NiSO₄ (Cmcm, No. 63) by Boltzmann equation in r2SCAN+U (remark: without scattering by spins) → ratio of maximum to minimum directional lattice thermal conductivity at 300 K from the Boltzmann transport equation with r2SCAN+U 1.40, lattice thermal conductivity along the least conductive direction at 300 K (BTE, r2SCAN+U) 9.43 W m-1 K-1, r2SCAN+U direction-averaged lattice thermal conductivity κ_L at 300 K 10.71 W m-1 K-1
MoV₃O₆ (R3, No. 146) by r2SCAN+U → crystallographic density D_x 5.40 g/cm3, signed distance to the hull of all other phases (positive above) 14 meV/atom
GaNaTe₂ (I4/mcm, No. 140) by strained cells' stresses (r2SCAN+rVV10) → longitudinal modulus C_L as entered in AMSET 41 GPa
ZnCu₂SiTe₃S (P1, No. 1), window: 150 450 by r²SCAN → frequency of the strongest IR mode between 150 and 450 cm⁻¹ 414 cm-1, integrated intensity of the strongest infrared band in the 150–450 cm⁻¹ region 516 km/mol per formula unit, total IR intensity per unit volume between 150 and 450 cm⁻¹ 7.78 km/mol per Å³, IR intensity ratio I_max(150–450 cm⁻¹)/I_total(full spectrum) 33 %, frequency of the highest optical mode at q = 0 neglecting LO–TO splitting 414 cm-1
Ti₃GeO₈ (C222, No. 21) by HSE06 → theoretical band-gap energy 3.98 eV
Zn₂Mg (I4₁/amd, No. 141) by r²SCAN → magnetic moment per atom 0.00 μB/atom
BiSc₂Se (R3̄m, No. 166) by r2SCAN+rVV10 → cell volume per atom 23.2 Å^3/atom
NbTi₃Li₂N₆ (C2/m, No. 12) by r²SCAN → modulus of rigidity (G) 172 GPa, Young's modulus E 411 GPa
CrAlCl₆ (C2, No. 5) by r2SCAN+U (remark: the magnetic order is undecided) → highest magnetic moment on any atom 2.74 μ_B, spontaneous magnetization 0.19 T, E(lowest non-FM order) − E(FM) 0.0 meV per magnetic atom
IrSc₃O (Cmcm, No. 63) by r²SCAN → crystallographic density D_x 7.07 g/cm3, signed distance to the hull of all other phases (positive above) 40 meV/atom, crystal binding energy relative to isolated atoms 6.19 eV atom⁻¹, total DOS at the Fermi energy 0.68 per eV per atom
NaZnO₃H₃ (P4₂bc, No. 106) by r2SCAN+rVV10 → bulk modulus K 44 GPa
In₂SiTe (I4̄2d, No. 122) by r2SCAN+rVV10 → r2SCAN Boltzmann-transport lattice thermal conductivity κ_l along the best-conducting direction at 300 K 6.55 W m-1 K-1
Rh₅SrAs₂ (Immm, No. 71) by r²SCAN → E_f -0.56 eV atom⁻¹
Zn₃K₂GeP₄ (Cm, No. 8) by r2SCAN+rVV10 → magnetic moment per atom 0.00 μB/atom
Zn₂SiTe₄ (I4̄2m, No. 121) by HSEsol → theoretical band-gap energy 2.02 eV
SnMnO₄ (I4₁md, No. 109) by HSE06 → theoretical minimum vertical gap between the valence and conduction bands 2.60 eV, theoretical band gap including spin-orbit coupling 2.44 eV
MnCs₃H₅ (I4/mcm, No. 140), gap: own, wavelength: 365, period: 100, width: 30, height: 150 by Meep, on r2SCAN → extinction ratio of the wire grid at 365 nm 2.8 dB, WGP transmittance at 365 nm 86 %
WMgSrBaO₆ (F4̄3m, No. 216) by r²SCAN → bulk modulus K 140 GPa
C49-TiSi₂ by PBEsol → cell volume per atom 13.9 Å^3/atom [experiment: TiSi2 (Fddd): volume = 14.14 Å³/atom (diffraction)]
CdBeGe₂P₄ (I4̄, No. 82) by HSE06 → theoretical band-gap energy 1.72 eV
Nb₃Tl₂Cl₉ (C2/m, No. 12) by HSE06 → theoretical minimum vertical gap between the valence and conduction bands 1.52 eV
MgNb4O10 (P1) by r²SCAN → cell volume per atom 11.8 Å^3/atom
AlIn₂AsSe₃ (Cm, No. 8) by HSE06 → theoretical minimum vertical gap between the valence and conduction bands 1.37 eV
AlPt₃Ca₃ (Cmcm, No. 63) by the bands' velocities (r2SCAN, with PBEsol's spin-orbit correction) → Drude plasma energy at the r2SCAN level, with any correction for the spin-orbit interaction 3.10 eV